DFT results

| crystal | symmetry | case | experiment | method | result |
|---|---|---|---|---|---|
| tetragonal magnesium peroxide | I41/amd, No. 141 | - | - | MACE-MPA-0 (machine-learned potential) | energy relative to the Pa-3 structure 626.1 meV/atom |
| orthorhombic AgCuAu2Sn2 | Cmcm, No. 63 | ε_biax = +2.4% in the (001) plane | - | PET-OMat-S (machine-learned potential) | energy relative to the unstrained cell 7.252 meV/atom; mean in-plane stress, positive in tension 2.321 GPa |
| tetragonal cadmium telluride | I-4m2, No. 119 | - | CdTe (F-43m): band gap 1.44 eV | DFT (PBEsol) | computed band gap 0.00 eV |
| rhombohedral ordered Ga0.75Al0.25P | R3m, No. 160 | ε_biax = -1.2% in the (0001) plane | - | GFN1-xTB (tight binding) | volume 21.8 Å³/atom |